DFT results

PBEsol gives polar orthorhombic (Pca21) Hf0.5Zr0.5O2 with Tb on 18.8% of the cation sites and compensating vacancies on 4.69% of the O sites (stress-free, one quasi-random Hf13Zr13Tb6O61 cell) (remark: not checked against measurements; the polar phase is strongly distorted; a more distorted form of the stress-free polar phase is lower) a lattice constant a of 5.237 Å, a lattice constant b of 5.127 Å and a lattice constant c of 5.136 Å. RPBE gives Ti2AlN (space group P6_3/mmc, #194) (MAX-phase structure) a lattice constant a of 3.012 Å and a lattice constant c of 13.735 Å. Experimentally, it has a = 2.989, c = 13.614 Å (powder). LDA gives layered hexagonal (held flat) GaN with Be on 25% of the cation sites and Zr on 25% of the cation sites (stress-free, one quasi-random Ga24Be12Zr12N48 cell) (remark: not checked against measurements) a lattice constant a of 3.295 Å and a lattice constant c of 4.658 Å. r²SCAN+rVV10 predicts that a (001) superlattice of anatase TiO2 and ZrO2 (2 and 1 cation planes in turn, stress-free, space group C2/c, the ideal anatase cell's axes a ≤ b) (remark: not checked against measurements) has a lattice constant a of 3.868 Å, a lattice constant b of 3.868 Å, a lattice constant c of 9.889 Å, a volume per formula unit of 36.99 Å³ and a largest deviation of a cell angle from 90° of 0.2 degrees. r²SCAN+rVV10 gives Li/Ta co-substituted wurtzite GaN with cation-site fractions of 4.17% Li and 4.17% Ta (stress-free, one quasi-random Ga44Li2Ta2N48 cell) (remark: not checked against measurements) a lattice constant a of 3.193 Å and a lattice constant c of 5.178 Å. PBEsol predicts that oxygen-substituted layered hexagonal Al0.75Sc0.25N, held flat, with O on 6.25% of anion sites and charge-compensating vacancies on 2.08% of cation sites (clamped to the wurtzite phase's (0001) plane at 0% biaxial strain, one quasi-random Al35Sc12N45O3 cell) (remark: not checked against measurements) has a lattice constant a of 3.228 Å and a lattice constant c of 4.447 Å.